1. YAu$_{3}$Ga$_{2}$ (No. 2), neutral missing Ga atom (next to 5 Au), 24-atom cell: GGA-PBEsol N(E) within ~0.4 eV of E$_{F}$ 0.403 states/eV per atom
2. BaCaMn$_{2}$O$_{5}$ (No. 123), substitutional Bi impurity at the Ca site, 1 in 4: r²SCAN (remark: not the ground state) N(E) within ~0.4 eV of E$_{F}$ 0.174 states/eV per atom, electron spin polarization in an energy window around E$_{F}$ 99.80 %, net spin magnetic moment per cell 33 μ_B, largest single-site spin moment (m$_{max}$) 3.530 μ_B
3. Ag$_{2}$PO$_{4}$ (No. 70): HSE N(E) within ~0.4 eV of E$_{F}$ 0.245 states/eV per atom
4. BaRuIn3 (R-3m), Pt substituting for Ru, 1 in 7: GGA-PBEsol N(E) within ~0.4 eV of E$_{F}$ 0.527 states/eV per atom
5. Mn$_{2}$AlB$_{2}$ MAB phase: r²SCAN N(E) within ~0.4 eV of E$_{F}$ 0.391 states/eV per atom, electron spin polarization in an energy window around E$_{F}$ 45.37 %, largest single-site spin moment (m$_{max}$) 0.537 μ_B; vs measured: ordered moment = 0.71 μB (for Mn, 1.6 K, neutron powder diffraction)
6. TaMoTe$_{4}$, substitutional Sb impurity at the Te site (site 2 of 4) in a sheet, 1 in 24: GGA-PBEsol N(E) within ~0.4 eV of E$_{F}$ 0.378 states/eV per atom
7. LaNiSiN (No. 129): HSE N(E) within ~0.4 eV of E$_{F}$ 0.341 states/eV per atom
8. Ni$_{4}$ZnO$_{8}$ (No. 166): r²SCAN (remark: not the ground state) N(E) within ~0.4 eV of E$_{F}$ 0.261 states/eV per atom, electron spin polarization in an energy window around E$_{F}$ 10.59 %, largest single-site spin moment (m$_{max}$) 1.666 μ_B
9. Y$_{2}$Pt$_{3}$AlGe$_{4}$ (No. 115): r2SCAN+SOC N(E) within ~0.4 eV of E$_{F}$ 0.251 states/eV per atom
10. CdPd$_{3}$O$_{4}$ (No. 223), neutral Cd self-interstitial, 32-atom cell: r2SCAN+rVV10 N(E) within ~0.4 eV of E$_{F}$ 0.213 states/eV per atom
11. SrHgPb (No. 36), substitutional Ta impurity at the Sr site, 1 in 8: HSE12s N(E) within ~0.4 eV of E$_{F}$ 0.314 states/eV per atom
12. Ag$_{5}$Zn$_{2}$Ga$_{4}$ (No. 2), neutral missing Ag atom (site 3 of 3), 33-atom cell: GGA-PBEsol N(E) within ~0.4 eV of E$_{F}$ 0.275 states/eV per atom